CrWSi₄ (100) [Cmmm, No. 65], 4.4 Å film / DFT (PBE) (remark: doubtful: it includes the strain energy of another functional's geometry) / surface energy: 2.06 J/m2
Pt₂ZrY (010) [Amm2, No. 38], 7.0 Å film / PW91 (remark: doubtful: it includes the strain energy of another functional's geometry) / surface energy: 1.51 J/m2
TaWSi₄ (100) [Cmmm, No. 65], 6.9 Å film / DFT (PBEsol) / theoretical band gap: 0.00 eV
SnSi₂ (11-20) [P3m1, No. 156], 8.3 Å film, hydrogen-capped / PW91 / ionization energy: 4.73 eV
MoNbSe₄ [Pmma, No. 51], ultrathin sheet, 1 layer / PBE+rVV10L / density of states within about 0.2 eV of the Fermi level: 0.694 states/eV per atom
MoTe2 [P21/m] / DFT-LDA (remark: doubtful: it includes the strain energy of another functional's geometry) / formation energy: -0.20 eV/atom; vs experiment: formation enthalpy = -84 kJ/mol (powder, 298.15 K, quoted from O'Hare and Hope)
CoAl, (100) film, about 8 Å thick (on the ordered crystal's own axes), with Ge for the outermost Al / DFT (r2SCAN) / density of states within about 0.2 eV of the Fermi level: 0.570 states/eV per atom / spin polarisation near the Fermi level: -50.67 % / largest spin moment on one atom: 1.768 μB
Al₂Mo₃TiC₂ [P3m1, No. 156], Al_Mo⁰ (site 2 of 3), 32-atom cell, from the pure elements / PET-OMat-S (machine-learned potential) / formation energy: 0.71 eV
α-Ge₃N₄, V_N⁰ (site 3 of 4), 28-atom cell / BLYP (remark: doubtful) / net spin moment of the cell: 0.466 μB / largest spin moment on one atom: 0.114 μB
Hg₂SeTe [R3m, No. 160] / DFT (PBEsol) / lattice constant a: 4.477 Å / lattice constant c: 21.97 Å
Hf6Al2CN [C2/m] / DFT (PBEsol) / lattice constant a: 11.32 Å / lattice constant b: 3.307 Å / lattice constant c: 8.898 Å / density: 11.47 g/cm³ / mean distance to the nearest neighbour: 2.364 Å / β of the conventional cell: 90.17 °
beta-GaS [P6₃/mmc, No. 194], ultrathin sheet, 3 layers / DFT (PBE) / ionization energy: 5.80 eV; vs experiment: GaS (P63/mmc): ionisation energy = 6.5 eV (ultraviolet photoemission in ultrahigh vacuum)